{"formula": "Hf2S8SnTi", "case": "two-dimensional (2D) nanosheet", "xc": "PBEsol", "electron affinity [eV]": 5.8}
{"formula": "zinc aluminate spinel", "sg": "Fd-3m", "experiment": "volume 9.44 Å³/atom (diffraction)", "xc": "PBE", "mean atomic volume [Å^3/atom]": 10}
{"formula": "Co6TaW", "sg": "P-6m2", "xc": "PBEsol", "mean atomic volume [Å^3/atom]": 11}
{"formula": "GaLuN3Y", "sg": "P3m1", "xc": "PET-OMAD-S (machine-learned potential)", "formation energy from the elements [eV per atom]": -1.2}
{"formula": "HfN2Zr", "sg": "P4/mmm", "xc": "PBEsol", "Debye temperature from elastic constants [K]": 581.1}
{"formula": "AgCs3S", "sg": "P63/mmc", "xc": "PBE", "remark": "doubtful: it includes the strain energy of another functional's geometry", "formation energy from the elements [eV per atom]": -0.5}
{"formula": "As3O14PSi2", "sg": "P1", "case": "ε_biax = +2% in the (001) plane, all other strains zero", "xc": "HSE06@PBE", "theoretical bandgap energy [eV]": 4.3}
{"formula": "Ge3Pd3TaTi2", "sg": "Amm2", "case": "biaxially strained by +1.5% in the (100) plane", "xc": "r²SCAN", "N(E) within ~0.2 eV of E_F [states/eV per atom]": 0.475, "strain energy [meV per atom]": 5.092, "avg. in-plane stress (+ = tension) [GPa]": 3.342}
{"formula": "FeTeSe", "sg": "Pmn21", "case": "-0.75% uniaxial strain along [010]", "xc": "PBE", "lowest q = 0 optical phonon frequency ν_opt (minus sign if imaginary) [1/cm]": 122.0}
{"formula": "GdCo2Ga3", "sg": "Cmcm", "xc": "PBE+U", "lattice parameter a [Å]": 9.373, "lattice parameter b [Å]": 7.748, "unit-cell parameter c [Å]": 5.330}
{"formula": "SeTeV", "case": "two-dimensional (2D) nanosheet, cell parameters taken from MoSeTe", "xc": "HSE06", "remark": "doubtful", "electron affinity [eV]": 5.1}
{"formula": "SSb4Se5", "case": "two-dimensional (2D) nanosheet", "xc": "PET-OMat-S (machine-learned potential)", "formation energy from the elements [eV per atom]": -0.3}